Calculated properties

Zn2SiO4-V (Imma), +1.5% biaxial strain in the (001) plane by PET-OMAD-S (machine-learned potential) -> total energy per atom referenced to zero strain 3.478 meV per atom, mean biaxial stress (tension positive) 3.603 GPa
HfTeSe4 (P2/m) by r²SCAN+rVV10 -> cell length a 6.167 angstrom, length of lattice vector b 3.837 angstrom, c-axis length 6.791 angstrom, mass density 6.428 g/cm^3, mean distance to the closest neighbouring atom 2.699 angstrom, angle β between the conventional lattice vectors a and c 90.75 deg
ZrN (P63/mmc) by LAK -> computed E_g 0.00 eV; vs observed: ZrN (Fm-3m): band gap = 0 eV (a metal, no gap)
V2Mo2SeTe7 (P3m1), fixed W2Mo2SeTe7 cell by DFT-LDA -> computed E_g 0.00 eV
Ta4Mn (I4/m) by HSE -> mean atomic volume 16.7 Å³ per atom
V11Mn (Immm) by HSE (remark: doubtful: it includes the strain energy of another functional's geometry) -> heat of formation 0.08 eV/atom
SnGe2O3 (P2_1/m) by r²SCAN+rVV10 -> mean atomic volume 15.3 Å³ per atom
Sn2NbPbO6 (P4mm) by GGA-PBEsol -> mean atomic volume 14.5 Å³ per atom
MgZrPd2 (P6_3/mmc) by HSE -> elastic stiffness coefficient c33 204.2 GPa, elastic stiffness coefficient c44 23.52 GPa, Poisson's ratio (Hill) 0.382, longitudinal wave velocity of the polycrystalline aggregate 4.713 km/s, transverse wave speed c_T in a polycrystalline solid 2.058 km/s, elastic Debye temperature θ_D 264.8 K
Sc2O3 (Pbca), (100) biaxial strain, ε = +3.6% by HSE (remark: doubtful: two programs disagree under PBEsol) -> total energy per atom referenced to zero strain 27.83 meV per atom
Pb4CdSe5 (I4/mmm) by r²SCAN -> mean atomic volume 28.4 Å³ per atom
LuNbO4 (P2/c), fixed BiNbO4 cell by TASK -> computed E_g 4.42 eV
La2NiCu (P2_1/m) by OFR2 -> DOS within ~0.2 eV of E_F 0.944 states/eV per atom
YNi4InAl2 (R-3m) by r²SCAN -> DOS within ~0.2 eV of E_F 0.571 states/eV per atom, G_VRH 42.88 GPa, Hill-averaged Young's modulus 110.6 GPa, elastic stiffness coefficient c11 201.1 GPa, elastic stiffness coefficient c12 79.44 GPa, elastic stiffness coefficient c13 52.99 GPa
CdS (R3m), -3% uniaxial strain along [1-100] by HSE -> c-axis length 51.23 angstrom, mass density 4.741 g/cm^3, mean distance to the closest neighbouring atom 2.537 angstrom, shortest S–neighbor distance in the first coordination shell 2.536 angstrom, largest S–ligand distance in the first coordination shell 2.551 angstrom, average lateral strain 1.054 %; vs observed: unstrained CdS (hexagonal, P63mc): density = 4.82 g/cm³ (298 K)
C28H22O2S4 (P2_1/c), under an applied pressure of 2 GPa by r²SCAN+D3(BJ) -> mean atomic volume 9.4 Å³ per atom; vs observed: C28H22O2S4 (P21/c) at ambient pressure: volume = 10.96 Å³/atom (173 K, diffraction)
La4Zr3ScBi2Sb2 (C2) by HSE -> computed E_g 0.00 eV
SrCrFeP2 (I-4m2) by TPSS -> heat of formation -0.72 eV/atom
K3Ba6Bi2SbO3 (C2/m) by HLE16 -> electron effective mass m* 0.24 m_e
Ni5Cu2Au2 (Immm), +2% (001) biaxial strain, out-of-plane dimension fixed by EAM (force field) -> total energy per atom referenced to zero strain 7.790 meV per atom, mean biaxial stress (tension positive) 4.671 GPa
Cd6Au (R-3), fixed Cd6Cu cell by SevenNet-l3i5 (machine-learned potential) -> bulk elastic modulus 67 GPa
SiO2 (I4_1/amd), ε_[100] = +1%, uniaxial by non-SCC DFTB (tight binding) -> total energy per atom referenced to zero strain 0.662 meV per atom, uniaxial stress (tension positive) 1.123 GPa
Y3GaO6 (Cmc2_1) by r²SCAN -> electron effective mass m* 0.48 m_e
FeCo4Pt (P6/mmm) by PET-OMat-S (machine-learned potential) -> mean atomic volume 12.0 Å³ per atom
BN (P-6m2), ε_[1-100] = +3%, uniaxial by r²SCAN+rVV10 -> electron effective mass m* 0.72 m_e
Sc3PtGaAl2SnGe (Ima2) by DFT-LDA (remark: doubtful: it includes the strain energy of another functional's geometry) -> heat of formation -0.83 eV/atom
Mo3Se2Te4 (P3m1) by rev-vdW-DF2 -> mean atomic volume 24.4 Å³ per atom
Pb2HfZrO6 (P4/mmm) by DD-r²SCANH -> computed minimum direct band gap 3.832 eV
SiTe (Cmc21), started as P21 by DFT-LDA (remark: doubtful: it includes the strain energy of another functional's geometry) -> relative energy vs. the Cmc21 polymorph 0.010 meV per atom
Pt5S (C2/m) by optB86b-vdW (remark: doubtful: it includes the strain energy of another functional's geometry) -> heat of formation 0.07 eV/atom
NiS2 (R-3m) by rVV10 -> cell length a 3.400 angstrom, mass density 3.764 g/cm^3, mean distance to the closest neighbouring atom 2.289 angstrom; vs observed: NiS2 (vaesite, Pa-3): density = 4.435 g/cm³ (298 K, X-ray cell volume)
SrMgZnF6 (P312), (0001) biaxial strain, ε = -1% by DSH -> computed E_g 11.90 eV